Calculations on BaAgP (space group P63/mmc) with r2SCAN+rVV10 yield a G of 37 GPa and a modulus of elasticity in tension of 93 GPa.

Calculations on the (10-1) Sr2P4O12·6H2O surface (space group #2) with r2SCAN+rVV10 yield a surface formation energy of 0.4 J/m².

With r2SCAN+rVV10, we obtain for Ba3(PO4)2 (space group R-3m) a density of 5.31 g/cm^3, a ΔE vs. competing phases of -163 meV per atom and a cohesive energy of 6.03 eV/atom. As measured, Ba3(PO4)2 (R-3m) has a density of 5.25 g/cm³.

Calculations on scheelite-type zirconium orthosilicate with SCAN yield a mean atomic volume of 10 Å3/atom. In the lab, it shows a volume of 9.81 Å³/atom (diffraction).

Calculations on CaFe2Si2 (space group #139) with r²SCAN yield a G of 67 GPa and a modulus of elasticity in tension of 162 GPa.

With r²SCAN, we obtain for Sc2Mn3Cu9As7 (space group P-6) an enthalpy of formation of -0.4 eV/atom.

Calculations on Ca3NSb (space group #221) with r2SCAN+rVV10 yield a K0 of 64 GPa.

Calculations on In2S4Te (space group #87) with r2SCAN+rVV10 yield an enthalpy of formation of -0.5 eV/atom.

Calculations on As3Ge3Rb (space group #62) with DD-r2SCANH with spin-orbit coupling yield an offset of the lowest direct gap above the band gap computed with DD-r²SCANH of 0.10 eV.

With r²SCAN, we obtain for CoO5RuSr (space group #15) a net spin moment of 0.1 μ_B/atom.

With r2SCAN+rVV10, we obtain for LaAsP4 (space group P21/m) a K0 of 60 GPa.

With r2SCANh, we obtain for H4Na2Pd (space group #139) an enthalpy of formation of -0.3 eV/atom.